TlCl in Pm-3m (on the r2SCAN+rVV10 structure) was studied in r2SCAN with spin-orbit coupling, by independent particles and with the shift to HSE06's gap, at long wavelengths, where its index of refraction equals 2.33 and its refractive index anisotropy (Δn) equals 0.000. In the lab, TlCl (Pm-3m) shows a refractive index of 2.247 (at 589 nm).